Simulation summary

At the GGA-PBE level, O6Sr2TeZn (space group C2/m, No. 12) shows an electron band mass of 0.38 mₑ. According to PET-OMAD-S (machine-learned potential), C2SiV (space group P3m1, No. 156) has a cell volume per atom of 11 A^3/atom. According to LDA, Br2LiNa (space group P4/mmm, No. 123) has a θD from the mean sound velocity of 258.7 K. At the MACE-MPA-0 (machine-learned potential) level, AlGaIn2Se6 (space group P-6m2, No. 187) (remark: without LO-TO splitting) shows an ω_max(Γ) of 311 cm⁻¹. According to r2SCAN+D3(BJ), tungstenite (tungsten disulfide) (space group P63/mmc, No. 194) (under uniaxial strain of -1.5% in the [11-20] direction) has a hole conductivity effective mass (directional harmonic mean) of 0.665 mₑ, a strain-induced change in total energy of 3.200 meV per atom and a uniaxial stress σ (positive in tension) of -3.866 GPa. In the lab, WS2 (single layer, P63/mmc) shows a hole mass of 0.4 m_e (monolayer, film, 110 K, ARPES). According to HSE06@PBE, AlGaIn2O6 (space group Cm, No. 8) (under uniaxial strain of -2% in the [010] direction) has a computed smallest direct gap of 3.190 eV. At the PET-OMAD-S (machine-learned potential) level, BiLiPtRh (space group F-43m, No. 216) shows a cell volume per atom of 16 A^3/atom. At the PET-OMat-S (machine-learned potential) level, layered perovskite MoO4Sr2 (under uniaxial strain of +2.4% in the [100] direction) shows a cell volume per atom of 15 A^3/atom.